Computed values

Formula	Symmetry	System	Functional	Result	observed
CuBeO2	P42/mmc, tetragonal	transition: Néel	HSE06 fit to orders	Néel temperature in the mean-field approximation from a fit to HSE06 energies of magnetic configurations 58 K; Curie–Weiss temperature ΘCW from a spin-model fit to HSE06 energies of magnetic orders 14 K; HSE06 spin-wave bandwidth from exchange constants fitted to magnetic orderings 62 meV; spin-wave velocity vsw from exchange constants fitted to magnetic orders in HSE06 7.6 km/s	-
Li5BeMn2N3S	Pc, monoclinic	transition: Néel	HSE06 fit to orders	Néel temperature in the mean-field approximation from a fit to HSE06 energies of magnetic configurations 2512 K; Curie–Weiss temperature ΘCW from a spin-model fit to HSE06 energies of magnetic orders -3808 K	-
ThVO3	Pnma	transition: Néel	HSE06 fit to orders	Néel temperature in the mean-field approximation from a fit to HSE06 energies of magnetic configurations 172 K; Curie–Weiss temperature ΘCW from a spin-model fit to HSE06 energies of magnetic orders -179 K; HSE06 spin-wave bandwidth from exchange constants fitted to magnetic orderings 30 meV; spin-wave velocity vsw from exchange constants fitted to magnetic orders in HSE06 11.5 km/s	-
CuGaVO5	Pnma, orthorhombic	transition: Néel	HSE06 fit to orders	Néel temperature in the mean-field approximation from a fit to HSE06 energies of magnetic configurations 30 K; Curie–Weiss temperature ΘCW from a spin-model fit to HSE06 energies of magnetic orders -28 K; HSE06 spin-wave bandwidth from exchange constants fitted to magnetic orderings 16 meV; spin-wave velocity vsw from exchange constants fitted to magnetic orders in HSE06 7.5 km/s	-
LaMoO3	Pnma, orthorhombic	transition: Néel	HSE06 fit to orders	Néel temperature in the mean-field approximation from a fit to HSE06 energies of magnetic configurations 557 K; Curie–Weiss temperature ΘCW from a spin-model fit to HSE06 energies of magnetic orders -580 K; HSE06 spin-wave bandwidth from exchange constants fitted to magnetic orderings 96 meV; spin-wave velocity vsw from exchange constants fitted to magnetic orders in HSE06 36.7 km/s	-
CuSiO3	Pnma	transition: Néel	HSE06 fit to orders	Néel temperature in the mean-field approximation from a fit to HSE06 energies of magnetic configurations 34 K; Curie–Weiss temperature ΘCW from a spin-model fit to HSE06 energies of magnetic orders -37 K; HSE06 spin-wave bandwidth from exchange constants fitted to magnetic orderings 19 meV; spin-wave velocity vsw from exchange constants fitted to magnetic orders in HSE06 6.0 km/s	-
Rb2PdCr2Te4	Fmmm, orthorhombic	transition: Néel	HSE06 fit to orders	Néel temperature in the mean-field approximation from a fit to HSE06 energies of magnetic configurations 227 K; Curie–Weiss temperature ΘCW from a spin-model fit to HSE06 energies of magnetic orders -270 K; HSE06 spin-wave bandwidth from exchange constants fitted to magnetic orderings 28 meV; spin-wave velocity vsw from exchange constants fitted to magnetic orders in HSE06 12.4 km/s	-
BaSr2Tc3O9	I4/mmm, tetragonal	transition: Néel	HSE06 fit to orders	Néel temperature in the mean-field approximation from a fit to HSE06 energies of magnetic configurations 1319 K; Curie–Weiss temperature ΘCW from a spin-model fit to HSE06 energies of magnetic orders -1848 K; HSE06 spin-wave bandwidth from exchange constants fitted to magnetic orderings 244 meV; spin-wave velocity vsw from exchange constants fitted to magnetic orders in HSE06 84.7 km/s	-
ilmenite-type MnGeO3	R-3	transition: Néel	HSE06 fit to orders	Néel temperature in the mean-field approximation from a fit to HSE06 energies of magnetic configurations 183 K; Curie–Weiss temperature ΘCW from a spin-model fit to HSE06 energies of magnetic orders -209 K; HSE06 spin-wave bandwidth from exchange constants fitted to magnetic orderings 19 meV; spin-wave velocity vsw from exchange constants fitted to magnetic orders in HSE06 6.0 km/s	Curie-Weiss temperature = -245 K (by magnetic susceptibility, on a powder)
copper(II) oxide (CuO)	Pbcm, orthorhombic	transition: Néel	HSE06 fit to orders	Néel temperature in the mean-field approximation from a fit to HSE06 energies of magnetic configurations 237 K; Curie–Weiss temperature ΘCW from a spin-model fit to HSE06 energies of magnetic orders -101 K	-
manganese(II) selenide (MnSe)	P4/nmm, tetragonal	transition: Néel	HSE06 fit to orders	Néel temperature in the mean-field approximation from a fit to HSE06 energies of magnetic configurations 1095 K; Curie–Weiss temperature ΘCW from a spin-model fit to HSE06 energies of magnetic orders -1763 K; HSE06 spin-wave bandwidth from exchange constants fitted to magnetic orderings 113 meV; spin-wave velocity vsw from exchange constants fitted to magnetic orders in HSE06 34.6 km/s	MnSe (α, Fm-3m): Curie-Weiss temperature = -361 K (magnetic susceptibility)
Ba4Mn2Ti2O11	P42/mmc, tetragonal	transition: Néel	HSE06 fit to orders	Néel temperature in the mean-field approximation from a fit to HSE06 energies of magnetic configurations 169 K; Curie–Weiss temperature ΘCW from a spin-model fit to HSE06 energies of magnetic orders 82 K; HSE06 spin-wave bandwidth from exchange constants fitted to magnetic orderings 38 meV; spin-wave velocity vsw from exchange constants fitted to magnetic orders in HSE06 3.6 km/s	-
Li3MnO2F2	Cc, monoclinic	transition: Néel	HSE06 fit to orders	Néel temperature in the mean-field approximation from a fit to HSE06 energies of magnetic configurations 256 K; Curie–Weiss temperature ΘCW from a spin-model fit to HSE06 energies of magnetic orders 78 K; HSE06 spin-wave bandwidth from exchange constants fitted to magnetic orderings 54 meV; spin-wave velocity vsw from exchange constants fitted to magnetic orders in HSE06 7.5 km/s	-
Ga2IrO6	P321, trigonal	transition: Néel	HSE06 fit to orders	Néel temperature in the mean-field approximation from a fit to HSE06 energies of magnetic configurations 169 K; Curie–Weiss temperature ΘCW from a spin-model fit to HSE06 energies of magnetic orders -127 K; HSE06 spin-wave bandwidth from exchange constants fitted to magnetic orderings 30 meV; spin-wave velocity vsw from exchange constants fitted to magnetic orders in HSE06 5.5 km/s	-
chromium trifluoride (CrF3)	Imma, orthorhombic	transition: Néel	HSE06 fit to orders	Néel temperature in the mean-field approximation from a fit to HSE06 energies of magnetic configurations 91 K; Curie–Weiss temperature ΘCW from a spin-model fit to HSE06 energies of magnetic orders -91 K; HSE06 spin-wave bandwidth from exchange constants fitted to magnetic orderings 16 meV; spin-wave velocity vsw from exchange constants fitted to magnetic orders in HSE06 6.0 km/s	CrF3 (R-3c): Curie-Weiss temperature = -124 K
Mn4GeSe2	I4/mmm, tetragonal	transition: Néel	HSE06 fit to orders	Néel temperature in the mean-field approximation from a fit to HSE06 energies of magnetic configurations 1097 K; Curie–Weiss temperature ΘCW from a spin-model fit to HSE06 energies of magnetic orders -1897 K; HSE06 spin-wave bandwidth from exchange constants fitted to magnetic orderings 119 meV; spin-wave velocity vsw from exchange constants fitted to magnetic orders in HSE06 34.9 km/s	-